First-principles data

KBe2BO3F2 (space group R-3c) | SevenNet-0 (machine-learned potential) | volume 12.3 Å³ per atom [measured: volume = 11.77 Å³/atom (298 K, diffraction)]